First-principles data

compound  symmetry  case  theory  remark  average volume per atom [Å^3/atom]  observed
NbIr2Co  P4/mmm  -  LDA  -  13.5  -
TaW₅Mo  Fmm2, orthorhombic  -4.5% biaxial strain in the (001) plane  r²SCAN  -  15.3  -
MgCd₂Sc₆In₃  C2/m, monoclinic  -  MACE-MPA-0 (machine-learned potential)  -  22.6  -
Sc₂Al₃SiGe  P1̄, triclinic  P-1 order with 100% unlike pairs  r²SCAN  -  17.3  -
BaGa₆  Cmcm, orthorhombic  -  r²SCAN  -  22.0  -
Ag₃BiSe₄  Pc, monoclinic  -  PBEsol  -  27.1  -
C12H8N2S4  P-1  -  r2SCAN+D3(BJ)-ATM  -  11.7  -
C₆H₄S₄  P2₁/c, monoclinic  at 1.5 GPa  rVV10  -  12.6  C6H4S4 (P21/c) at ambient pressure: volume 13.96 Å³/atom (150 K, diffraction)
La₆Co₂Pd  P3̄1m, trigonal  P-31m order with 33% unlike pairs  BEEF-vdW  -  32.1  -
MnCu₄S₅  I4̄, tetragonal  +2% biaxial strain in the (001) plane  PBEsol  -  17.1  -
C₁₆H₄Cl₄N₄  P1̄, triclinic  -0.5% biaxial strain in the (001) plane  HSE06+D3(BJ)  -  12.8  unstrained C16H4Cl4N4 (P-1): volume 12.89 Å³/atom (296 K, diffraction)
Cd3Mg3Se2Te4  Cm  -  PBEsol  -  31.6  -
LaYIr2Zn  Pmmn  -  PBEsol  -  20.4  -
LaAg₅  F4̄3m, cubic  -  HSE06  -  20.9  -
In₆O₃N₂  C2/m, monoclinic  -  PBEsol  -  15.0  -
Ba2PbS3  P-3m1  P3m1 order with 17% unlike pairs  PBEsol  -  29.7  -
ZrTi₂PtSi₄  Pm, monoclinic  -0.8% biaxial strain in the (001) plane  PBEsol  -  15.4  -
Co₃Ge₂Te₂  R3̄m, rhombohedral  -  PBEsol  -  16.2  -
Sr₂ScTaO₆  P4/mmm, tetragonal  -  r²SCAN  -  13.4  -
WGeO₄  Pnna, orthorhombic  -  PBEsol  -  13.1  -
tetragonal YNbO4  I41/a  at 4 GPa  PBEsol  -  11.8  YNbO4 (C2/c) at ambient pressure: volume 12.22 Å³/atom (diffraction)
ordered PbMg₃Se₂Te₁.₅S₀.₅  Fmm2, orthorhombic  -3% biaxial strain in the (001) plane  PBEsol  -  30.3  -
Ge₃Si₆C₅  R3m, rhombohedral  -  r2SCAN+rVV10  -  12.8  -
X2-Sc₂SiO₅  -  +1.5% biaxial strain in the (001) plane  rigid-ion Morse (force field)  -  12.3  -
ordered Cd₀.₇₅Hg₀.₂₅Se  Pm, monoclinic  -2.4% biaxial strain in the (100) plane  Stillinger-Weber (force field)  -  26.9  -
Sc4Bi3S  Cmmm  -  HSE06  -  24.5  -
CuScSe2  P3m1  -  HSEsol  -  20.5  -
C₂₂H₁₂Te₄  P1̄, triclinic  -  vdW-DF2  doubtful: it relaxed to a cell whose proportions differ from the given one's by over 8%  13.9  -
CaTi₂O₄  Cmcm, orthorhombic  -  r²SCAN  -  10.8  volume 10.87 Å³/atom (diffraction)
PbHfN₂O₈  P3̄, trigonal  -  r²SCAN  -  11.6  -
Pd₇Pb  Fm3̄m, cubic  at 2 GPa  r²SCAN  -  15.7  -
ordered GaPSe₁.₅Te₁.₅  P2/m, monoclinic  -  HSE06+D3(BJ)  -  22.0  -